Calculated properties

Crystal	Symmetry	Case	Functional	Remark	Result	experiment
ordered Hg0.5Zn0.5Se0.5Te0.5	No. 160	-	PBEsol	-	average volume per atom 28.2 Å^3/atom	-
2H-WTe2	P63/mmc	sheet, 4 layers	LDA	-	ionisation energy 4.71 eV	-
ZrHfS2Se2	P-3m1	neutral H interstitial, 24-atom cell, from the pure elements	PBEsol	doubtful: it includes the strain energy of another functional's geometry	E_f 0.53 eV	-
Hf2ZrS4Se2	No. 12	-	rev-vdW-DF2	doubtful	electron effective mass 0.52 m₀	-
ordered Mg0.4Zn0.6O	No. 160	V_{Mg}^{×} center (site 1 of 2), relative to the pure elements, supercell of 30 atoms	PBE+D3	doubtful: it includes the strain energy of another functional's geometry	E_f 8.58 eV	-
In	No. 194	-	revPBE+D3(BJ)	-	average volume per atom 26.1 Å^3/atom	In (I4/mmm): volume = 26.14 Å³/atom (diffraction)
(10-10)-oriented MnSb surface	No. 194	film 6.9 angstroms in thickness	PBEsol	-	nearest-neighbor distance averaged over all atoms 2.657 Å; film thickness measured between the outermost atomic centers 5.859 Å; minimum interatomic distance 2.634 Å	-
6H-ZnSe	-	Al_{Zn} center (site 1 of 3), site fraction 1/18	PBEsol	-	unit cell dimension a 4.017 Å; c-axis length 19.43 Å; avg. dopant–NN distance (4 neighbors) 2.430 Å; relative variation of the volume per atom 1.249 %	-
monoclinic GaTe	-	Ga_{Te}^{×} center (site 2 of 3), 36-atom host supercell, Ga-rich regime	MACE-MPA-0+D3(BJ) (machine-learned potential)	-	E_f 0.97 eV	-
Ta3V3B4	No. 10	-	r2SCAN+D3(BJ)-ATM+SOC	doubtful: it includes the strain energy of another functional's geometry	heat of formation -0.72 eV per atom	-
Si2CGe	No. 115	Bi_{Ge} center, 12.5% Bi doping	PBEsol	-	density of states N(E) averaged over approximately E_F ± 0.4 eV 0.203 states/eV per atom	-
(010)-oriented GaAl2P3 surface	No. 44	film 11.6 angstroms in thickness	PBE	doubtful: it includes the strain energy of another functional's geometry	surface energy per unit area 0.96 J/m²	-
CdZnTe2	P3m1	Cu substituting for Zn (site 3 of 3), 1 in 9	r2SCAN	doubtful	M_tot per cell 0.343 μ_B; maximum local spin moment 0.079 μ_B	-
TiNbRu4Al2	R-3m	neutral Ti vacancy, 32-atom cell, from the pure elements	PBE	doubtful: it includes the strain energy of another functional's geometry	E_f 4.77 eV	-
TiSi3O8	No. 71	-	vdW-DF2	doubtful: it includes the strain energy of another functional's geometry	heat of formation -2.71 eV per atom	-
AgCd	P-6m2	(11-20) surface, 10.5 Å film	PBEsol	-	nearest-neighbor distance averaged over all atoms 2.837 Å; film thickness measured between the outermost atomic centers 9.103 Å; minimum interatomic distance 2.800 Å	-